Computed values

When monoclinic P2Te2O9 (space group Cc, no. 9) is calculated with HSE06, the average volume per atom is 13.4 A^3/atom. Measurements on P2Te2O9 (Cc) find a volume of 13.21 Å³/atom (298 K, diffraction). We ran r²SCAN on Ca2PtIrO6 (space group C2/m) and found that its average volume per atom is 11.4 A^3/atom. We ran HSE06 on tetragonal Al2TeS2 (space group I41md, no. 109) and found that its average volume per atom is 25.8 A^3/atom. We ran HSEsol on cubic ordered Hg0.75Zn0.25Te (space group P-43m, no. 215) and found that its average volume per atom is 32.4 A^3/atom. When monoclinic In5As3S3 (space group Cm, no. 8) is calculated with r²SCAN, the average volume per atom is 28.4 A^3/atom. When orthorhombic Ca2Au3Ga2 intermetallic (space group Cmcm, no. 63) is calculated with GGA-PBEsol, the average volume per atom is 21.0 A^3/atom. When rhombohedral Ag3Al5 intermetallic (space group R3m, no. 160) is calculated with r²SCAN, the average volume per atom is 16.4 A^3/atom. When rhombohedral scandium indium oxide ScInO3 (space group R-3, no. 148) is calculated with HSE06, the average volume per atom is 12.2 A^3/atom.